Simulation summary

Q: What does r²SCAN+rVV10 give for cubic Ac$_3$Au$_3$As$_4$ (I$\bar{4}$3d)?
A: The density is 10.33 g/cm^3, the formation energy with respect to competing phases is 58 meV/atom and the atomization energy per atom is 4.55 eV per atom.

Q: What does r²SCAN+D3 give for (H3O)MgF3·6H2O (Pc)?
A: The net spin moment is 0.00 Bohr magnetons per atom.

Task: estimate the HSE06+D3 result for orthorhombic Bi$_2$TeSI$_2$ (Pmn2$_1$).
Answer: net spin moment 0.00 Bohr magnetons per atom

Task: estimate the r2SCAN meta-GGA result for hexagonal YScB$_4$ (P6/mmm).
Answer: net spin moment 0.00 Bohr magnetons per atom

Task: estimate the r2SCAN meta-GGA result for tetragonal SmMo$_2$Al$_4$ (I4/mmm).
Answer: density 6.11 g/cm^3, formation energy with respect to competing phases 33 meV/atom and DOS at E$_F$ 0.49 per eV per atom

In the lab, Sr3UO6 (P21) shows a formation enthalpy of -3263.9 kJ/mol (298 K, from dissolution in 1.00 M HCl, solution calorimetry).
Q: What does r²SCANh give for monoclinic Sr$_3$UO$_6$ (P2$_1$/c)?
A: The E$_{form}$ is -3.37 eV per atom.

In experiments on RbGeBr3 (Pna21), the volume is 34.80 Å³/atom (diffraction).
Q: What does r2SCAN meta-GGA give for rhombohedral RbGeBr$_3$?
A: The volume is 36.1 A^3/atom.

Q: What does HSE06 hybrid DFT give for monoclinic Li$_5$GeP$_3$ (C2/m)?
A: The calculated band gap is 1.60 eV.

Q: What does r2SCAN meta-GGA give for orthorhombic La$_2$Pd$_2$AgAl$_5$ (Ibam)?
A: The net spin moment is 0.00 Bohr magnetons per atom.

Task: estimate the r²SCAN+U result for Cs3NiO2(CO3) (P-1).
Answer: volume 21.9 A^3/atom

Q: What does HSE06 hybrid DFT give for monoclinic Cs$_4$PtCO$_3$ (Cm)?
A: The calculated band gap is 2.97 eV.

Q: What does r²SCAN+rVV10 give for orthorhombic RbMn$_3$O$_6$ (Cmcm)?
A: The net spin moment is 0.00 Bohr magnetons per atom.

Task: estimate the r2SCAN meta-GGA result for trigonal CsLaIrO$_6$ (P312).
Answer: largest site-resolved magnetic moment 0.38 μB, volume magnetization μ$_{0M}$ 0.00 T and energy gain of the FM state over the most stable alternative spin configuration -1 meV per magnetic atom

In experiments on Ag2Te (P21/c), the cohesive energy is 2.82 eV per atom (heats of formation). In experiments on Ag2Te (hessite, monoclinic, P21/c), the density is 8.4 g/cm³ (specific gravity of mineral).
Task: estimate the r²SCAN+rVV10 result for orthorhombic Ag$_2$Te (P2$_1$2$_1$2$_1$).
Answer: density 8.36 g/cm^3, formation energy with respect to competing phases -42 meV/atom and atomization energy per atom 3.02 eV per atom

Q: What does HSE06 hybrid DFT give for orthorhombic CN (Pnnm)?
A: The calculated band gap is 5.22 eV.

Task: estimate the r2SCAN meta-GGA result for trigonal LiUOsO$_6$ (P312).
Answer: net spin moment 0.00 Bohr magnetons per atom

Q: What does r2SCAN meta-GGA give for tetragonal GdCoSi (P4/nmm)?
A: The largest site-resolved magnetic moment is 7.21 μB, the volume magnetization μ$_{0M}$ is 0.00 T, the Fermi-level spin polarization magnitude is 0.0 % and the energy gain of the FM state over the most stable alternative spin configuration is -14 meV per magnetic atom.

Task: estimate the r²SCAN+rVV10 result for PbB2O3F2 (Iba2).
Answer: net spin moment 0.00 Bohr magnetons per atom

In experiments on K2NaGaAs2 (Ibam), the volume is 27.31 Å³/atom (diffraction).
Task: estimate the HSEsol result for orthorhombic K$_2$NaGaAs$_2$ (Ibam).
Answer: volume 26.8 A^3/atom

Q: What does r2SCAN meta-GGA give for monoclinic LiMn$_2$O$_3$(OH)$_3$ (Cm)?
A: The density is 3.66 g/cm^3 and the atomization energy per atom is 4.38 eV per atom.

Q: What does r²SCAN+rVV10 give for triclinic MnWCl$_7$ (P1)?
A: The net spin moment is 0.00 Bohr magnetons per atom.

Q: What does r²SCAN+rVV10 give for trigonal HfBCl (P$\bar{3}$m1)?
A: The density is 8.24 g/cm^3, the formation energy with respect to competing phases is 64 meV/atom, the atomization energy per atom is 6.26 eV per atom and the DOS at E$_F$ is 0.20 per eV per atom.

Q: What does DFT (PBE) give for rhombohedral CsWF$_7$ (R3m)?
A: The calculated minimum vertical gap between the valence and conduction bands is 4.37 eV.

Task: estimate the r²SCAN+U result for triclinic K$_8$Ni$_2$Mo$_3$O$_{16}$ (P1) (remark: the magnetic order is undecided).
Answer: largest site-resolved magnetic moment 0.83 μB, volume magnetization μ$_{0M}$ 0.04 T and energy gain of the FM state over the most stable alternative spin configuration 0.0 meV per magnetic atom

Experiment gives MnO (rocksalt, Fm-3m) a density of 5.45 g/cm³.
Q: What does PBE+U give for orthorhombic MnO (Pbca)?
A: The density is 4.03 g/cm^3.

Task: estimate the r2SCAN meta-GGA result for triclinic CaAlBO$_4$ (P1).
Answer: density 3.12 g/cm^3, formation energy with respect to competing phases 57 meV/atom and atomization energy per atom 6.41 eV per atom

Task: estimate the r²SCAN+U result for tetragonal MoO$_2$.
Answer: transport spin polarization for the optimal current direction 0.0 %, largest altermagnetic splitting between spin-up and spin-down bands 0.00 eV, average altermagnetic (AM) splitting of opposite-spin bands 0.000 eV and energy of the lowest non-altermagnetic order relative to the lowest altermagnetic order -179.3 meV per magnetic atom

Q: What does PBEsol+U+V give for tetragonal CaFeO$_2$ (I4$_1$/amd) (element: Fe)?
A: The average U value from linear response theory is 6.75 eV, the linear-response inter-site V averaged over the ligands is 0.68 eV and the d character of the VBM (PBEsol+U+V) is 17 %.

Task: estimate the DFT (PBE) result for Sn2(BO3)Br (P321).
Answer: net spin moment 0.00 Bohr magnetons per atom

Task: estimate the HSE06 hybrid DFT result for orthorhombic LiNi$_3$O$_4$ (Cmmm).
Answer: E$_{form}$ -1.49 eV per atom

Q: What does r²SCAN+U+rVV10 give for tetragonal TlBiFeO$_3$Cl (P4/nmm)?
A: The largest site-resolved magnetic moment is 3.65 μB, the volume magnetization μ$_{0M}$ is 0.00 T and the energy gain of the FM state over the most stable alternative spin configuration is -98 meV per magnetic atom.

Q: What does r2SCAN meta-GGA give for monoclinic MnFeC (P2/m)?
A: The volume is 9.9 A^3/atom.